Computed values

1. anti-Ruddlesden–Popper Ca₄Bi₂O, elements: metals: r2SCAN+rVV10 energy of the cheapest swap of two unlike atoms 7.21 eV
2. Ba₂₆MgO₂₇ (R3m): r2SCAN0 magnetic moment 0.00 μB per atom
3. YCu8 (Immm): r²SCAN volume 13.5 Å³ per atom
4. Ag3ZrO4 (C2/m): r²SCAN largest atomic moment 0.41 μB, magnetisation 0.00 T, lead of parallel spins over the best other order -16 meV per magnetic atom
5. Ti7Sn3O20 (Cmmm): r²SCAN electronic permittivity by r2SCAN 5.93
6. BiCuBr4 (P4122): r²SCAN formation energy -0.66 eV per atom
7. Mo2N (Cmcm): r²SCAN formation energy -0.35 eV per atom; vs experimental value: Mo2N (I41/amd): formation enthalpy = -81.89 kJ/mol (powder, 298 K, combustion calorimetry)
8. Cd₂SnGeP₄ (I-4), (001) facet: r²SCAN surface energy 0.78 J/m²
9. YCoSi₂ (Cmcm): r²SCAN formation energy -0.75 eV per atom
10. CuZn10GaS12 (P31m): r2SCANh volume 19.5 Å³ per atom
11. BaThAlP₃ (Cmcm): r²SCAN magnetic moment 0.00 μB per atom
12. Zn₁₅PtTi₁₆O₄₈ (P1): r2SCANh calculated band gap with spin-orbit coupling 2.11 eV, density 5.43 g/cm³, energy above competing phases 36 meV/atom
13. Ni₈Cu₃ZnGa₂Ge₅ (Pm): r²SCAN density 8.21 g/cm³, energy above competing phases 40 meV/atom, cohesive energy 4.19 eV/atom, states at Fermi level 0.43 per eV per atom
14. Mg2TeSe (R3m), (01-18) surface: r²SCAN surface energy 0.42 J/m²
15. TlAlO2 (Pna21), (121) surface: r²SCAN surface energy 0.98 J/m²
16. TiCuZn₇Al₇P₈S₈ (R3m): r2SCANh volume 20.0 Å³ per atom
17. Ba₂₄AgN₈F₂₃ (Cm), (100) facet: r²SCAN (remark: perhaps lowered by a distortion) surface energy 0.34 J/m²
18. NaSr₂Hf₄Zn₁₂ (R3m): r2SCAN+rVV10 volume 20.4 Å³ per atom
19. CuMn₂AlO₆ (P1): r2SCAN+U shear modulus 97 GPa, Young's modulus 249 GPa
20. Ru₃Pt₂ (P4/nmm), (001) facet: r²SCAN work function 5.32 eV
21. Hf₅BSb₃ (P6₃/mcm): r²SCAN magnetic moment 0.00 μB per atom
22. Co₂₈Ni (I-43m): r²SCAN formation energy 0.04 eV per atom
23. AlV₄O₈ (R3m): r2SCAN+U density 4.27 g/cm³, energy above competing phases 120 meV/atom
24. Be₄MoN₄ (P6₃mc): r²SCAN formation energy -1.06 eV per atom